DFT results

HSE03 run on WC-type VC finished: net magnetization = 0.4 μ_B/atom
r2SCAN run on tetragonal MnN (No. 139), (100) in-plane biaxial strain of +2%, no out-of-plane cell relaxation finished: net magnetization = 0.0 μ_B/atom
PBEsol run on orthorhombic Lu2IrCrO8 (No. 65) finished: net magnetization = 0.2 μ_B/atom
SOGGA run on tetragonal MnGaGe (No. 129), -2% (001) biaxial strain finished: net magnetization = 0.6 μ_B/atom [measured: unstrained MnGaGe (P4/nmm): net moment 0.553 μB/atom (at 4.2 K, from the saturation magnetisation)]